Simulation summary

Stillinger-Weber (force field) gives CdHgZn$_2$S$_4$ [P1, no. 1] an atomic volume of 22.3 A^3/atom.
LDA gives Al$_3$N$_2$As [I$\bar{4}$m2, no. 119] (+1.5% biaxial strain in the (001) plane) an atomic volume of 13.5 A^3/atom.
MACE-MPA-0 (machine-learned potential) gives Ti$_2$P$_2$O$_9$ [P2$_1$/c, no. 14] an atomic volume of 16.2 A^3/atom. In experiments on Ti2P2O9 (P-1), the volume is 14.88 Å³/atom (diffraction).
SevenNet-0 (machine-learned potential) gives Nb5CrN6 [C2/m] (remark: not the ground state) an atomic volume of 10.6 A^3/atom.
PBEsol predicts that CdHg$_3$MgTe$_5$ [R3m, no. 160] has an atomic volume of 34.3 A^3/atom.
HSE06 gives LaY$_2$Al$_3$O$_9$ [Cm, no. 8] an atomic volume of 12.1 A^3/atom.
SevenNet-l3i5 (machine-learned potential) predicts that MnZn$_2$Al$_6$ [P$\bar{6}$2c, no. 190] has an atomic volume of 15.1 A^3/atom.
MACE-MPA-0+D3(BJ) (machine-learned potential) predicts that Cu$_2$ZnIn$_2$S$_5$ [Cm, no. 8] has an atomic volume of 20.8 A^3/atom.
r2SCAN+SOC gives HfZr2CoNi2Al3 [Amm2] (-1% biaxial strain in the (001) plane) an atomic volume of 15.5 A^3/atom.
MACE-MPA-0 (machine-learned potential) predicts that Hf$_4$PtPd [P4/mmm, no. 123] (+1.5% biaxial strain in the (001) plane) has an atomic volume of 19.6 A^3/atom.
PET-OMat-S (machine-learned potential) gives Ag$_2$CuSnTe$_4$ [Ama2, no. 40] an atomic volume of 31.7 A^3/atom.
LDA gives PbHgSe2 [Amm2] (at 1 GPa) an atomic volume of 23.8 A^3/atom.
r²SCAN gives Rb3VSeTe3 [R3m] an atomic volume of 40.9 A^3/atom.
HSE06 predicts that BeCu$_2$SiS$_4$ [Aem2, no. 39] has an atomic volume of 16.9 A^3/atom.
rVV10 predicts that C17H22O5S [P1] has an atomic volume of 8.8 A^3/atom. Experiment gives it a volume of 9.11 Å³/atom (100 K, diffraction).
PBEsol gives Nb$_3$Cu$_2$Al$_4$ [C2/m, no. 12] an atomic volume of 15.2 A^3/atom.